Computed values

formula, space group, functional, result, experimental value
ScNi, Pm-3m, revPBE+D3, energy of formation -0.5 eV per atom, "formation enthalpy -89.3 kJ/mol (give or take 0.024, by direct synthesis calorimetry)"
alpha-dibismuth triselenide, -, LAK, longitudinal speed of sound 2.66 km/s; transverse speed of sound 1.53 km/s; Debye temperature 151 K, Debye temperature 180 K